Calculated properties

SCAN gives rhombohedral LaYSc₂O₆ (space group R32) (remark: doubtful: it includes the strain energy of another functional's geometry) an E_f of -3.88 eV atom⁻¹.

PBEsol predicts that trigonal Mg₂CdZn₃Te₆ (space group P3m1) has a mass per unit volume of 5.049 g/cm³, a mean nearest-neighbour (NN) spacing of 2.683 angstrom, a unit cell dimension a of 4.409 angstrom, a unit cell dimension c of 21.93 angstrom and an avg. NN distance at the Te site (4 neighbors) of 2.716 angstrom.

LDA gives trigonal InGa₂PAs₂ (space group P3m1) (+2% uniaxial deformation along [112̄0]) an atomic volume of 23.6 Å3/atom.

PBE gives Mo4Fe2B (space group Fd-3m) an atomic volume of 13.3 Å3/atom.

WC predicts that orthorhombic bismuth scandate (space group Pmm2) has a calculated band gap Eg of 0.58 eV.

r2SCAN gives monoclinic ordered Zr₀.₅Ti₀.₅Si₀.₅Ge₀.₅ (space group Pm) (-1.6% uniaxial deformation along [010]) an electronic DOS in a window of about ±0.4 eV centered on the Fermi energy of 0.372 states/eV per atom.

PBEsol gives orthorhombic InGaS₂Te (space group Imm2) an E_f of -0.51 eV atom⁻¹.

HSEsol predicts that trigonal Al₃Sb₂As (space group P3m1) has a calculated smallest valence-to-conduction band gap at the same k-point of 1.103 eV.

PBEsol gives HfW2TaO8 (space group P2/m) an electronic DOS in a window of about ±0.4 eV centered on the Fermi energy of 0.477 states/eV per atom.

LDA gives tetragonal yttrium niobate (space group P4̄m2) an atomic volume of 11.1 Å3/atom. Experimentally, YNbO4 (C2/c) has a volume of 12.36 Å³/atom (diffraction).

r2SCAN+D3(BJ) predicts that GaB3N4 (space group C2/m) has an atomic volume of 10.0 Å3/atom.

PBE+D3 gives rhombohedral sodium lanthanum oxide (space group R3̄m) an effective mass of electrons of 0.45 m_e.

PBE gives tetragonal SiZrO₄ (space group I4̄m2) (-2.4% (001) biaxial strain) an atomic volume of 11.4 Å3/atom. In experiments on unstrained SiZrO4 (I41/amd), the volume is 10.88 Å³/atom (diffraction).

PBE gives CuAu-ordered In₀.₅Ga₀.₅P (remark: doubtful) a static dielectric constant of 14.5.

PBEsol predicts that trigonal AuCuInBi (space group P3m1) (remark: without LO-TO splitting) has a highest optical phonon frequency at Γ of 198 1/cm.

r2SCAN gives Si5C7 (space group Amm2) a calculated band gap Eg of 0.00 eV.

RPBE gives monoclinic Ga₃Al₃As₅Sb (space group Cm) (+2% (001) biaxial strain) a hole eff. mass (directional harmonic avg.) of 0.141 m_e.

GFN1-xTB (tight binding) predicts that Ge4C (space group C2/m) has a Hill shear modulus of 36.66 GPa and a polycrystalline Young's modulus (Hill) of 96.48 GPa.

SCAN gives cubic magnesium stannide an atomic volume of 25.7 Å3/atom. In experiments on it, the volume is 25.73 Å³/atom (diffraction).

MACE-MPA-0 (machine-learned potential) predicts that orthorhombic ordered Mg₀.₂Hg₀.₄Zn₀.₄S (space group Imm2) has a Hill shear modulus of 21.32 GPa, a polycrystalline Young's modulus (Hill) of 56.90 GPa, a Poisson's ratio (Voigt–Reuss–Hill average) of 0.334, a longitudinal sound speed in the polycrystalline material of 4.099 km/s, a shear sound speed (polycrystalline) of 2.045 km/s and a ΘD (elastic) of 239.0 K.

PBE gives HfTi3Si4 (space group Pmmm) (remark: doubtful: it includes the strain energy of another functional's geometry) an E_f of -0.50 eV atom⁻¹.

PBE predicts that delta-AuSn (under 1 GPa) has an atomic volume of 23.8 Å3/atom. Experimentally, AuSn (P63/mmc) at ambient pressure has a volume of 22.35 Å³/atom (diffraction).

GW (G0W0@PBE) predicts that hexagonal RbPb₂PBr₂ (space group P6̄m2) (+2% (0001) biaxial strain) has a calculated band gap Eg of 0.45 eV.

PBEsol predicts that AgInAsCl (space group P3m1) (+1% biaxial strain in the (0001) plane) has an atomic volume of 27.6 Å3/atom.